compound; space group; case; expt.; theory; volume per atom [Å³/atom]
TlHgCsCl6; P312; -; -; HSE06 hybrid DFT; 36
CaNi4Sb2; R-3m; -; -; DFT (PBEsol); 17
Ge6Se5Te; C2/m; pressurized to 2 GPa; -; r2SCAN meta-GGA; 22
Ga2CdZn3N2O4; P1; uniaxially strained by -1.5% along [100]; -; r2SCAN meta-GGA; 12
CdSc2S4; Fd-3m; -; -; DFT (PBEsol); 22
Zn3CoLa; Pm-3m; pressurized to 5 GPa; -; DFT (PBEsol); 18
CuZr2Sb3; P-4m2; -1% biaxial strain in the (001) plane; unstrained CuZr2Sb3 (P-4m2): volume 22.51 Å³/atom (diffraction); DFT-LDA; 21
Cd3MgTe4; Pm-3m; -; -; r2SCAN meta-GGA; 28
Cu3Pt4; R3; uniaxially strained by -1.5% along [1-100]; -; DFT (PBEsol); 14
InTaO4; Pnc2; -; InTaO4 (P2/c): volume 11.98 Å³/atom (diffraction); HSE06 hybrid DFT; 12
HgInPd10Se2; I4/mmm; +1% equibiaxial strain in (001); -; DFT (PBEsol); 16
SnSi3O8; C2; +4.5% biaxial strain in the (001) plane; -; DFT (PBEsol); 17
VMoW2Te8; P3m1; +1.5% equibiaxial strain in (0001); -; r²SCAN+rVV10; 26
GaIn3PAs3; P3m1; +1.5% equibiaxial strain in (0001); -; r2SCAN meta-GGA; 27
NiFeS; P-3m1; -; -; rev-vdW-DF2; 13
Al2Co3; P4/mmm; -; -; MEAM (force field); 12
Ti3PO2; P-3m1; -; -; r²SCAN+rVV10; 11
CdBeSi2As4; I-4; -; -; r2SCAN meta-GGA; 21
Sr2NbN3; C2/c; -; -; SevenNet-0+D3(BJ) (machine-learned potential); 17
BiIn5Ag2Ni2; P3m1; -; -; HSE06 hybrid DFT; 21
CdPb3Te4; R-3m; +1.2% equibiaxial strain in (0001); -; r2SCAN meta-GGA; 33
Ga3Ru7; C2/m; -; -; DFT (PBEsol); 14
AuNb8; I4/mmm; -; -; HISS; 18
PbPdI6; R-3m; +1.5% equibiaxial strain in (0001); -; r²SCAN-L; 44